We ran GGA-PBEsol on rock-salt lanthanum monoselenide ((001) biaxial strain, ε∥ = +1.5%, ε⊥ = 0) (remark: without LO-TO splitting) and found that its highest Γ-point phonon frequency is 187 cm-1. We ran GGA-PBEsol on Al2RhTi [P3m1, no. 156] (remark: without LO-TO splitting) and found that its highest Γ-point phonon frequency is 342 cm-1. We ran PET-OMAD-S (machine-learned potential) on FeSi-type RuSi [P213] (remark: without LO-TO splitting) and found that its highest Γ-point phonon frequency is 434 cm-1. When antifluorite potassium oxide is calculated with GGA-PBEsol (remark: without LO-TO splitting), the highest Γ-point phonon frequency is 206 cm-1. We ran LDA on BCLiNi [P4/nmm, no. 129] (remark: without LO-TO splitting) and found that its highest Γ-point phonon frequency is 1249 cm-1. When Cu2InSb [P-6m2, no. 187] is calculated with GGA-PBEsol (remark: without LO-TO splitting), the highest Γ-point phonon frequency is 234 cm-1. When ilmenite cadmium titanate [R-3, no. 148] is calculated with GGA-PBEsol (remark: without LO-TO splitting), the highest Γ-point phonon frequency is 675 cm-1. Experimentally, it has a highest zone-centre phonon of 694 cm⁻¹ (powder, Raman spectroscopy). We ran PET-OMat-S (machine-learned potential) on BGaP2 [P-4m2, no. 115] (remark: without LO-TO splitting) and found that its highest Γ-point phonon frequency is 660 cm-1.